- CsInTe2 (space group #15): r2SCAN+rVV10 formation enthalpy -0.88 eV atom⁻¹
- Li3SnGe2 (space group Cmcm): rev-vdW-DF2 formation enthalpy -0.26 eV atom⁻¹
- Li2BeTe2 (space group #122): DFT (r2SCAN) formation enthalpy -0.83 eV atom⁻¹
- RbLi3Lu2O5 (space group #63): hybrid DFT (HSE06) formation enthalpy -2.61 eV atom⁻¹
- Zn2AsCl (space group I-42d): r2SCAN+rVV10 formation enthalpy -0.61 eV atom⁻¹
- Nb3TcSi8 (space group #123): DFT (r2SCAN) formation enthalpy -0.44 eV atom⁻¹
- KCu2Se2 (space group #139): DFT (r2SCAN) formation enthalpy -0.65 eV atom⁻¹
- CsRb2CoO4(O2) (space group Ibam): r2SCAN+U formation enthalpy -1.06 eV atom⁻¹
- MoFeGe (space group #216): r2SCAN+rVV10 formation enthalpy -0.06 eV atom⁻¹
- SrHfO3 (space group R-3c): DFT (r2SCAN) formation enthalpy -3.65 eV atom⁻¹; vs expt.: SrHfO3 (Pnma): formation enthalpy = -1784 kJ/mol, or -3.697 eV/atom (298 K, Kubaschewski's thermochemical tables)
- AgGaAl4 (space group #63): optB86b-vdW formation enthalpy 0.01 eV atom⁻¹
- Ag7O8(SO4) (space group #216): DFT (r2SCAN) formation enthalpy -0.40 eV atom⁻¹
- Ba5Zr2Ti2NbN10 (space group #75): r2SCAN+rVV10 formation enthalpy -1.52 eV atom⁻¹
- Y3Ge7 (space group #12): DFT (r2SCAN) formation enthalpy -0.55 eV atom⁻¹
- CsBiS2 (space group #15): DFT (r2SCAN) formation enthalpy -0.87 eV atom⁻¹
- BaSr2V2O8 (space group R-3m): hybrid DFT (HSE06) formation enthalpy -2.96 eV atom⁻¹
- MgBeMn2Ga4Mo3O16 (space group #156): hybrid DFT (HSE06) formation enthalpy -2.08 eV atom⁻¹
- Cr4C3N (space group #187): DFT (r2SCAN) formation enthalpy -0.11 eV atom⁻¹
- MgCu4Sb2 (space group #123): DFT (r2SCAN) formation enthalpy 0.06 eV atom⁻¹
- Pb3Mg2GeV2O12 (space group #142): r2SCAN+U formation enthalpy -2.22 eV atom⁻¹
- CuNi8F24 (space group #1): DFT (r2SCAN) formation enthalpy -1.97 eV atom⁻¹
- HgSiO3 (space group #148): r2SCAN0 formation enthalpy -1.93 eV atom⁻¹
- ZnBe3Te4 (space group #121): DFT (r2SCAN) formation enthalpy -0.48 eV atom⁻¹
- MgSbSe2Cl (space group #11): HSE06+D3 formation enthalpy -1.03 eV atom⁻¹